First-principles data

Experiment gives Na2La2Ti3O10 (I4/mmm) at ambient pressure a volume of 12.36 Å³/atom (diffraction). Na<sub>2</sub>La<sub>2</sub>Ti<sub>3</sub>O<sub>10</sub> [I4/mmm] (P = 8 GPa) was studied in PBEsol, where its atomic volume equals 11.6 A^3/atom. Within PBEsol, MoHg<sub>6</sub> [Fm-3m] is found to have a formation energy of 0.18 eV atom⁻¹. Within LDA, Bi2AsS3 [P-3m1] (at 1 GPa) (remark: doubtful) is found to have a N(E<sub>F</sub>) of 0.504 states/eV per atom. NaLaZr<sub>2</sub>O<sub>6</sub> [Imm2] was studied in PBEsol (remark: without LO-TO splitting), where its maximum zone-center phonon frequency (no LO-TO splitting) equals 780 cm⁻¹. Within SevenNet-l3i5+D3(BJ) (machine-learned potential), Ge<sub>2</sub>S<sub>3</sub>Se [P3m1] is found to have a lowest q = 0 optical phonon frequency ν<sub>opt</sub> (minus sign if imaginary) of 24.22 cm⁻¹. In the lab, unstrained GaN (P63mc) shows a volume of 11.52 Å³/atom (diffraction). Within GFN1-xTB (tight binding), wurtzite gallium nitride [P6<sub>3</sub>mc] ((0001) in-plane biaxial strain of +1%) is found to have an atomic volume of 13.2 A^3/atom. Ti<sub>2</sub>NbVO<sub>8</sub> [Cm] was studied in PET-OMat-S+D3(BJ) (machine-learned potential), where its lowest q = 0 optical phonon frequency ν<sub>opt</sub> (minus sign if imaginary) equals 88.67 cm⁻¹. In the lab, unstrained InF3 (R-3c) shows a band gap of 8.2 eV. InF3 [Fm-3m] (on the lattice of BiF3) was studied in PBEsol, where its calculated band gap equals 0.00 eV. Measurements on unstrained NaTaO3 (orthorhombic perovskite, Pnma) find a band gap of 4.0 eV. cubic perovskite sodium tantalate (shear strain of +4.5% between the [110] and [001] directions) was studied in GW (G0W0 from PBE), where its calculated smallest valence-to-conduction band gap at the same k-point equals 4.216 eV. ScGaN2 [P4/mmm] (+1.6% uniaxial strain along [110], other dimensions held) was studied in PBE, where its strain energy equals 2.684 meV/atom and its uniaxial stress (tension positive) equals 4.832 GPa. HfSn<sub>3</sub>O<sub>8</sub> [P-4m2] was studied in PBE, where its lattice parameter a equals 3.596 Å, its unit-cell parameter c equals 10.92 Å, its calculated density equals 7.793 g/cc, its mean distance to the closest neighbouring atom equals 2.050 Å, its shortest center-to-vertex distance in the O coordination polyhedron equals 2.037 Å and its longest center-to-vertex distance in the O coordination polyhedron equals 2.058 Å. MgZnO<sub>2</sub> [P3m1] (ordered, space group P3m1, 50% unlike pairs) was studied in AM05 (remark: doubtful: it includes the strain energy of another functional's geometry), where its total energy with respect to the P3m1 configuration with 38% unlike-atom pairs equals -2.061 meV/atom. Within PBE, YMnFe<sub>2</sub>Al<sub>9</sub> [C2/m] is found to have an atomic volume of 15.2 A^3/atom. Measurements on YAsO4 (I41/amd) find a volume of 12.40 Å³/atom (diffraction). Within MACE-MPA-0 (machine-learned potential), zircon-type yttrium arsenate [I4<sub>1</sub>/amd] is found to have an atomic volume of 13.7 A^3/atom. Within PBE, a two-dimensional (2D) nanosheet of BaBi<sub>2</sub>Te<sub>4</sub> is found to have a hole effective mass (harmonic mean over directions) of 0.539 mₑ. NiPdIn2 [C2/m] was studied in PBE, where its density of states within about 0.4 eV of the Fermi energy equals 0.445 states/eV per atom. SnSTe [P3m1] (P = 6 GPa) was studied in LDA, where its calculated band gap equals 0.00 eV. Within PBEsol, a 2D sheet of AlFeP2S6 is found to have a max. atomic spin moment m<sub>s</sub> of 2.656 Bohr magnetons. In experiments on Fe0.5Ni0.5 (alloy, Fm-3m) at ambient pressure, the saturation moment per atom is 1.65 μB (magnetisation). tetrataenite (NiFe) (P = 3 GPa) was studied in PBEsol, where its total magnetic moment per atom equals 1.55 μ_B/atom. Within PBE+D3, AuBr [P42/ncm] (-1% uniaxial strain along [100]) is found to have a calculated band gap of 1.51 eV. Within MACE-MPA-0 (machine-learned potential), TiMo<sub>3</sub>Al<sub>2</sub>C<sub>2</sub> [P3m1] is found to have a lowest q = 0 optical phonon frequency ν<sub>opt</sub> (minus sign if imaginary) of 76.21 cm⁻¹. AlB<sub>3</sub>N<sub>4</sub> [Imm2] (P = 6 GPa) was studied in GLLB-SC (remark: doubtful), where its hole effective mass (harmonic mean over directions) equals 1.298 mₑ. Within PET-OMat-S (machine-learned potential), Li<sub>3</sub>Ni<sub>3</sub>AgO<sub>8</sub> [R-3m] is found to have an atomic volume of 9.8 A^3/atom. CoNiAl<sub>2</sub> [Pmn2<sub>1</sub>] was studied in PET-OMat-S (machine-learned potential) (remark: without LO-TO splitting), where its maximum zone-center phonon frequency (no LO-TO splitting) equals 379 cm⁻¹.